rock-salt KBr (Fm-3m) by PET-OMAD-S (machine-learned potential) => shear modulus (Hill average) 7.84 GPa, Young's modulus (Hill average) 20.02 GPa, elastic constant C11 34.96 GPa, elastic constant C12 4.85 GPa, elastic constant C44 4.91 GPa, Poisson's ratio (Hill average) 0.276 [lab value: shear modulus 7.2 GPa (rocksalt), Young's modulus 26.9 GPa (cubic, single crystal), C11 34.68 GPa (NaCl type, single crystal, 298 K, adiabatic), C12 5.8 GPa (cubic, single crystal, 298 K), C44 5 GPa (NaCl type, single crystal), Poisson's ratio 0.283 (rock salt, 298 K, Hill average of single-crystal constants, ultrasonic pulse)]
BaGe (Cmcm, orthorhombic) by PET-OMat-S (machine-learned potential) => volume 34 Å³ per atom [lab value: volume 32.45 Å³/atom (diffraction)]